{"compound": "AgAl4Ni", "space_group": "P3m1, No. 156", "method": "PET-OMat-S (machine-learned potential)", "arithmetic mean of the Voigt and Reuss shear moduli [GPa]": 36.41, "Hill-averaged Young's modulus [GPa]": 97.23, "C11 [GPa]": 132.0, "C12 [GPa]": 75.05, "C13 [GPa]": 74.09, "C33 [GPa]": 183.1}
{"compound": "AsBaSr", "space_group": "I4/mmm, No. 139", "method": "r2SCAN", "mean atomic volume [Å3/atom]": 34.7}
{"compound": "MoNb2Si3Ge3", "space_group": "C2", "method": "SevenNet-l3i5 (machine-learned potential)", "lowest zone-center optical phonon frequency (negative if imaginary) [cm^-1]": 109.9}
{"compound": "CuTa", "space_group": "Pm-3m, No. 221", "method": "PBEsol", "compression modulus [GPa]": 205}
{"compound": "LaMn7O12", "space_group": "Im-3", "system": "at 8 GPa", "method": "PBEsol", "D(E) averaged from about 0.4 eV below to about 0.4 eV above E_F [states/eV per atom]": 0.561, "spin polarisation in the vicinity of the Fermi level [%]": -32.10, "max. atomic spin moment m_s [μ_B]": 3.666, "experiment": "LaMn7O12 (C2/m): ordered moment = 3.86 μB (for Mn, the largest, on the A-site manganese, at 1.5 K, by neutron diffraction, on a powder)"}
{"compound": "Hf2SSe5V", "space_group": "Cm, No. 8", "method": "optB88-vdW", "D(E) averaged from about 0.2 eV below to about 0.2 eV above E_F [states/eV per atom]": 0.505, "spin polarisation in the vicinity of the Fermi level [%]": 81.13, "max. atomic spin moment m_s [μ_B]": 1.246}
{"compound": "Rb6O2ClBr", "space_group": "Cmmm", "method": "PBEsol", "elastic-constant Debye temperature T_D [K]": 169.4}
{"compound": "LuNOV", "space_group": "P4/mmm, No. 123", "system": "+3% biaxial strain parallel to (001)", "method": "PET-OMat-S (machine-learned potential)", "mean atomic volume [Å3/atom]": 12.8}